compound & symmetry & system & lab value & method & remark & result \\
\hline
Hf5NbC6 & C2/m & -2% biaxial strain in the (001) plane & - & GGA-PBE & - & near-Fermi-level density of states (DOS, window half-width ≈ 0.4 eV) 0.187 states/eV per atom; total energy per atom referenced to zero strain 18.00 meV atom⁻¹; mean in-plane stress σ$_{∥}$ (positive = tensile) -12.02 GPa \\
BeMg$_{3}$Hg$_{3}$S$_{7}$ & R3m & - & - & PET-OMAD-S (machine-learned potential) & - & cell volume per atom 22.4 Å³ per atom \\
hcp Nb & P63/mmc & - & - & GGA-PBEsol & - & near-Fermi-level density of states (DOS, window half-width ≈ 0.2 eV) 1.358 states/eV per atom; average v$_{F}$ 4.784 10⁵ m/s; E − E$_{fcc}$ -35.66 meV atom⁻¹ \\
Ru$_{2}$CoNiSi$_{8}$ & C2/m & ε$_{biax}$ = +1% in the (001) plane & - & LDA & - & calculated bandgap 0.00 eV \\
Pd$_{5}$GaAs & P4/mmm & +0.5% strain applied along the [110] axis & - & GGA-PBEsol & - & calculated bandgap 0.00 eV \\
LiOsO3 & R-3c & -1.5% biaxial strain in the (0001) plane & unstrained LiOsO3 (R-3c): a = 5.064, c = 13.211 Å (300 K, neutron powder diffraction) & GGA-PBE & - & lattice constant a 5.070 Å; length of lattice vector c 13.46 Å; crystal density 8.153 g/cc; average nearest-neighbor distance ⟨d$_{NN}$⟩ 1.897 Å; shortest center-to-vertex distance in the O coordination polyhedron 1.882 Å; d$_{max}$ from O to its first coordination shell 1.956 Å \\
SnSeTe & R3m & on the lattice of MoSeTe & - & PBE+D3(BJ) & without LO-TO splitting & highest Γ-point phonon frequency 178 1/cm \\
TiNb3Ru8 & P-4m2 & - & - & GGA-PBE & - & cell volume per atom 15.6 Å³ per atom \\
In$_{2}$GaAlAs$_{4}$ & R3m & -2.25% strain applied along the [0001] axis & - & LDA & - & total energy per atom referenced to zero strain 4.441 meV atom⁻¹; uniaxial stress (tension positive) -2.488 GPa \\
Li$_{3}$TlTe$_{3}$ & Pm$\bar{3}$m & - & - & MACE-MPA-0 (machine-learned potential) & - & cell volume per atom 31.9 Å³ per atom \\
tetragonal PbTiO3 & P4mm & +1% biaxial strain in the (110) plane & - & GGA-PBE & - & calculated minimum direct band gap 2.212 eV \\
HfMoN2 & P-3m1 & +3% biaxial strain in the (0001) plane & - & PET-OMat-S (machine-learned potential) & - & cell volume per atom 11.5 Å³ per atom \\
RuNi$_{3}$Ge$_{2}$Si$_{2}$ & Pm & - & - & PET-OMat-S (machine-learned potential) & - & lowest optical phonon frequency at Γ (imaginary shown as negative) 113.6 1/cm \\
ZrTaInC & P$\bar{6}$m2 & - & - & rev-vdW-DF2 & - & near-Fermi-level density of states (DOS, window half-width ≈ 0.2 eV) 0.358 states/eV per atom \\
CuAl2-type Zr$_{2}$Ni & - & - & - & r2SCAN+rVV10 & - & near-Fermi-level density of states (DOS, window half-width ≈ 0.2 eV) 0.942 states/eV per atom \\
AuAg & P4/mmm & - & - & GGA-PBEsol & - & near-Fermi-level density of states (DOS, window half-width ≈ 0.2 eV) 0.278 states/eV per atom; average v$_{F}$ 12.28 10⁵ m/s; Voigt–Reuss–Hill shear modulus 35.12 GPa; modulus of elasticity (Hill average) 97.62 GPa; Poisson's ratio ν$_{H}$ in the Hill approximation 0.390; polycrystalline P-wave velocity 3.584 km/s \\